{"formula": "Sc2HfO5", "sg": "No. 63", "xc": "r2SCAN", "energy of formation [eV/atom]": -3.82}
{"formula": "Sc7Sb2Te2", "sg": "Imm2", "xc": "r2SCAN", "volume [Å³/atom]": 23.9}
{"formula": "Ti4O", "sg": "Pm-3m", "xc": "r2SCAN", "net moment [μB/atom]": 0.00}
{"formula": "GdNi", "sg": "No. 63", "experimental value": "volume 20.66 Å³/atom (diffraction)", "xc": "r2SCAN", "volume [Å³/atom]": 20.4}
{"formula": "BaSn(AsO4)2", "sg": "No. 12", "xc": "HSE06", "computed least direct gap [eV]": 5.00, "computed band gap with spin-orbit coupling [eV]": 4.87, "density [g/cm³]": 4.78, "energy above competing phases [meV/atom]": -26}
{"formula": "Sc2ZnN", "sg": "Cmcm", "xc": "PBEsol", "density [g/cm³]": 4.78, "energy above competing phases [meV/atom]": 24, "states at Fermi level [per eV per atom]": 0.46}
{"formula": "Mn24Co8Si32C", "sg": "R3", "case": "no spin", "xc": "r2SCAN", "volume [Å³/atom]": 10.9}
{"formula": "BaCaSn", "sg": "No. 62", "case": "neutral missing Ba atom (VBa)", "xc": "r2SCAN+rVV10", "change of the net moment by a vacancy [μB]": 0.93}
{"formula": "SrMg8Zn4", "sg": "No. 139", "xc": "r2SCAN", "energy of formation [eV/atom]": -0.12}
{"formula": "Ce3Mn4Pb4", "sg": "Immm", "xc": "r2SCAN", "energy of formation [eV/atom]": -0.32}
{"formula": "C14 TaMn2 (10-12) surface", "xc": "r2SCAN", "surface energy [J/m2]": 2.78}
{"formula": "NiCo3O8", "sg": "No. 166", "xc": "r2SCAN+U+rVV10", "barrier to sliding [meV/Å²]": 1.54}